DFT results

compound  symmetry  case  theory  remark  result  observed
ordered In0.5GaAl0.5O3  #146  -  mBJ  -  electron band mass 0.33 m₀  -
InAlO3  #161  under biaxial strain of +1% in the (10-10) plane  LDA  -  hole effective mass m_h* harmonically averaged over directions 2.537 m₀; E(ε) − E(0) 2.099 meV per atom; avg. in-plane stress (+ = tension) 3.301 GPa  -
Zr3CN  #148  +0.8% uniaxial strain parallel to [0001]  PBEsol  -  average volume per atom 15 Å^3/atom  -
YAlO3  #148  -  PBEsol  -  formation enthalpy -3.3 eV atom⁻¹  YAlO3 (perovskite, Pnma): formation enthalpy -1813.4 kJ/mol (298 K)
PtPdSi2  Pmc21  +3% biaxial strain in the (001) plane  PBEsol  -  unit-cell parameter a 3.647 Å; b-axis lattice constant 6.190 Å; c lattice constant 5.421 Å; D_calc 9.706 g/cm3; mean nearest-neighbor separation 2.430 Å; minimum first-shell coordination distance d_min of Pt 2.417 Å  -
MoSSe  -  two-dimensional structure, uniaxial ΔL/L_0 = +1% along the in-plane direction orthogonal to a shortest lattice vector  PBE  doubtful  valence band maximum below the vacuum level 5.9 eV  -
LiRh3Ni2O8  #8  -  PBE+U  -  net magnetic moment μ 0.0 Bohr magnetons per atom  -
VTaSe4  #187  -3% equibiaxial strain in (0001), other strain components zero  r²SCAN  -  density of states within about 0.2 eV of the Fermi energy 0.440 states/eV per atom; electron spin polarization in an energy window around E_F -0.01 %; largest single-site spin moment (m_max) 1.082 Bohr magnetons  -
Mg2Sn2As3  #160  -3% equibiaxial strain in (10-10), other strain components zero  PBEsol  -  density of states within about 0.2 eV of the Fermi energy 0.306 states/eV per atom  -
Ca4PSbO  #38  Amm2 ordered phase, 67% dissimilar pairs  r²SCAN  -  hole effective mass m_h* harmonically averaged over directions 0.422 m₀  -
ordered Sn0.25Si0.75O2  #5  -  rigid-ion Morse (force field)  -  lowest zone-center optical phonon frequency (negative if imaginary) 87.49 1/cm  -
NbMoS4  #51  external pressure of 2 GPa  PBE+rVV10L  doubtful  density of states within about 0.4 eV of the Fermi energy 0.449 states/eV per atom  -
Ba2Hf2N3Cl3  P-4m2  -  PBE  -  formation enthalpy -1.4 eV atom⁻¹  -
wurtzite InP  #186  -  PW91  -  average volume per atom 26 Å^3/atom  InP (F-43m): volume 25.03 Å³/atom (diffraction)
Fe4PtNi3  #139  -  EAM (force field)  without LO-TO splitting  highest-frequency Γ mode without LO–TO splitting 294 1/cm  -
ordered SnS0.5Se0.5  #166  -  PBE  -  formation enthalpy -0.4 eV atom⁻¹  -
Zn6S3SeTe2  #156  under biaxial strain of +0.8% in the (0001) plane  PBEsol  -  electron band mass 0.12 m₀  -
RuNiSi2  P21  +1% uniaxial strain along [010]  r²SCAN  -  E(ε) − E(0) 0.766 meV per atom; uniaxial stress (tension positive) 2.140 GPa  -
CuSnO2  P4mm  -  LDA  doubtful: it relaxed to a cell whose proportions differ from the given one's by over 8%  lowest zone-center optical phonon frequency (negative if imaginary) 158.1 1/cm  -
CsYAg8  #12  -  PBE  -  average volume per atom 28 Å^3/atom  -
ordered Y3Ta0.5Nb0.5O7  #12  under biaxial strain of -1.5% in the (010) plane  PBE  -  average volume per atom 13 Å^3/atom  -
ordered Cd0.5Hg0.5Te  #123  -  PBEsol  -  density of states within about 0.2 eV of the Fermi energy 0.468 states/eV per atom; Fermi velocity averaged over the Fermi surface 7.051 10⁵ m/s  -
GeSi5  #156  -  PET-OMAD-S (machine-learned potential)  -  average volume per atom 20 Å^3/atom  -
FePd6Au  P4/mmm  +1.5% biaxial strain in the (110) plane, other dimensions held  PBE  -  mean nearest-neighbor separation 2.756 Å; minimum first-shell coordination distance d_min of Pd 2.744 Å; maximum first-shell bond length around palladium 2.886 Å  -